Calculated properties

- rhombohedral Cd3HgSTe3 (R3m, No. 160): GGA-PBEsol volume 31.8 Å³ per atom
- tetragonal Al2Ru (I4/mmm, No. 139), +0.75% uniaxial strain along [001]: N12 volume 13.7 Å³ per atom
- Ba2ZnH6 (P-3m1), +2.4% biaxial strain in the (0001) plane: PET-MAD-S 1.6+D3(BJ) (machine-learned potential) volume 13.5 Å³ per atom
- pyrite-type ZnS2: PET-OMat-S (machine-learned potential) volume 18.0 Å³ per atom
- monoclinic Sb2S3 (P2_1/c, No. 14), -0.8% biaxial strain in the (010) plane: r2SCAN+D3(BJ) volume 25.8 Å³ per atom; vs experimental value: unstrained Sb2S3 (Pnma): volume 24.16 Å³/atom (diffraction)
- hexagonal Al2Rh3Y (P6/mmm, No. 191): r2SCAN meta-GGA volume 16.7 Å³ per atom
- orthorhombic AlAg2Na2 (Immm, No. 71): HSE12s volume 24.0 Å³ per atom
- rock-salt GeSe (Fm-3m): SCAN+rVV10 (remark: doubtful: the cell's symmetry or starting geometry may have kept it from a lower structure) volume 21.9 Å³ per atom; vs experimental value: GeSe (Pnma): volume 22.57 Å³/atom (diffraction)